DFT results

GGA-PBEsol predicts that a 2D sheet of Li4OI2 has a calculated largest spacing between adjacent energy levels near the Fermi level of 4.429 eV and a calculated occupied-unoccupied gap of 4.429 eV.

As measured, Ba0.5Sr0.5TiO3 (alloy, Pm-3m) has an optical gap of 3.2 eV (film, spin-coated at 8000 rpm on Si(100), annealed 850 C, reflectance Tauc plot). GGA-PBE gives BST50 (BaSrTi2O6) [Amm2, No. 38] a calculated largest spacing between adjacent energy levels near the Fermi level of 1.855 eV and a calculated occupied-unoccupied gap of 1.855 eV.

In experiments on MoSSe (Janus 1H monolayer, P3m1), the optical gap is 1.75 eV (monolayer, 77 K, photoluminescence). DFT-LDA gives neutral Se on the S site in MoSSe [Pnma, No. 62] (24-atom supercell) a calculated largest spacing between adjacent energy levels near the Fermi level of 0.816 eV and a calculated occupied-unoccupied gap of 0.816 eV.

r²SCAN predicts that a C-on-N substitution (site 3 of 5) in Al2B3N5 [Cm, No. 8] (20% C doping) has a calculated largest spacing between adjacent energy levels near the Fermi level of 1.765 eV and a calculated occupied-unoccupied gap of 0.000 eV.